Calculated properties

At the LAK level, Ba₂IBr₃ in P4̄m2 (remark: doubtful: it includes the strain energy of another functional's geometry) shows a mixing energy relative to BaI₂ and BaBr₂ in the Fm3̄m structure of 21.42 meV per atom.
According to HLE17, zinc-blende SiGe in F4̄3m (+2.4% biaxial strain parallel to (110), zero out-of-plane strain) has a calculated band gap of 0.90 eV. Experiment gives Si0.5Ge0.5 (alloy, amorphous) an optical gap of 1.43 eV (film, hydrogenated a-Si,Ge:H, about 50 at.% Ge, magnetron sputtered, Tauc plot).
According to RPA@r2SCAN, CsRbLiGaH₆ in P3m1 has a ΔEf of -0.23 eV/atom.
According to PBEsol, Pd3Au2Sn in P2/m has a calculated band gap of 0.00 eV.
According to HSE06, ZrRhNiCu in Pmmm has a D(E) averaged from about 0.2 eV below to about 0.2 eV above EF of 0.210 states/eV per atom, a ⟨vF⟩ of 3.920 10⁵ m/s, a shear modulus (VRH average) of 84.22 GPa, a Young's modulus (Voigt–Reuss–Hill average) of 218.8 GPa, a Poisson's ratio (Voigt–Reuss–Hill average) of 0.299 and an aggregate compressional wave velocity VP of 5.593 km/s.
At the HSE06 level, ZrCu2Ge2 in Fmmm shows a calculated band gap of 0.00 eV.
At the EAM (force field) level, WNi3 in I4/mmm shows a C11 of 211.0 GPa, a C12 of 292.8 GPa, a C13 of 171.0 GPa, a C33 of 216.5 GPa and a C44 of 101.9 GPa.
According to r2SCAN, BaZnTe₂O₇ in Ama2 has an a of 5.560 Å, a cell length b of 15.40 Å, a unit-cell edge length c of 7.322 Å, a mass density of 6.037 g/cc, a ⟨dNN⟩ of 1.994 Å and a smallest first-neighbour distance of barium of 2.804 Å. Experimentally, it has a = 5.55, b = 15.316, c = 7.31 Å (296 K, diffraction, on the paper's own axes).